Task: estimate the r2SCAN+rVV10 result for the chromium tungsten selenide Cr2WSe5 (C2/m).
Answer: ΔE_f -0.66 eV per atom

Q: What does r2SCAN+rVV10 give for Si5O6N4H4 (I-4)?
A: The average volume per atom is 16.3 Å^3/atom.

Task: estimate the r2SCAN+rVV10 result for CrTeI (P3m1).
Answer: ΔE_f -0.54 eV per atom

Task: estimate the DFT-r2SCAN result for the (110) surface of Cs2MgGe4 (F-43m).
Answer: E_surf 0.39 J m⁻²

Q: What does DFT-HSE06 give for tetragonal Na3SbS4 (P-421c)?
A: The average volume per atom is 23.7 Å^3/atom.
In the lab, it shows a volume of 23.39 Å³/atom (diffraction).

Q: What does DFT-PBEsol give for Mg5Nb3O12 (R3c)?
A: The modulus of rigidity (G) is 78 GPa and the elastic modulus (E) is 202 GPa.

Task: estimate the r2SCAN+rVV10 result for the (11-1) surface of NaTlBr4 (P21/c).
Answer: E_surf 0.17 J m⁻²

Q: What does r2SCAN+rVV10 give for the zinc indium nitride Zn3In2N4 (P6_3/mmc)?
A: The ΔE_f is -0.04 eV per atom.

Q: What does r2SCAN+rVV10 give for the hafnium tantalum molybdenum selenide HfTaMoSe6 (Pm)?
A: The ΔE_f is -1.01 eV per atom.

Task: estimate the DFT-r2SCAN result for the (01-12) surface plane of Ni-Pd-Au compound Ni2Pd2Au (P-3m1).
Answer: E_surf 1.38 J m⁻²

Q: What does r2SCAN+U give for the bismuth copper iron oxide BiCu3Fe4O12 (Im-3)?
A: The modulus of rigidity (G) is 98 GPa and the elastic modulus (E) is 254 GPa.

Task: estimate the AFQMC on cohesion (with the RPA's size correction) result for the magnesium beryllium sulfide MgBe2S3 (Cc).
Answer: atomisation energy per atom calculated with AFQMC 4.34 eV per atom and relative correlation contribution to the cohesive energy 28 %

Q: What does DFT-r2SCAN give for Ca2C2Te (R-3m)?
A: The ΔE_f is -0.74 eV per atom.

Q: What does r2SCAN+U give for NiSi2O5 (C2/c)?
A: The theoretical density is 3.35 g/cm³ and the energy relative to competing phases is 65 meV atom⁻¹.

Q: What does r2SCAN+rVV10 give for ordered Mg0.8Hg0.2O (R-3m)?
A: The ΔE_f is -2.49 eV per atom.

Q: What does r2SCAN+U give for the magnesium nickel manganese oxide MgNiMnO4 (Cmmm)?
A: The net magnetic moment μ is 0.00 μB per atom.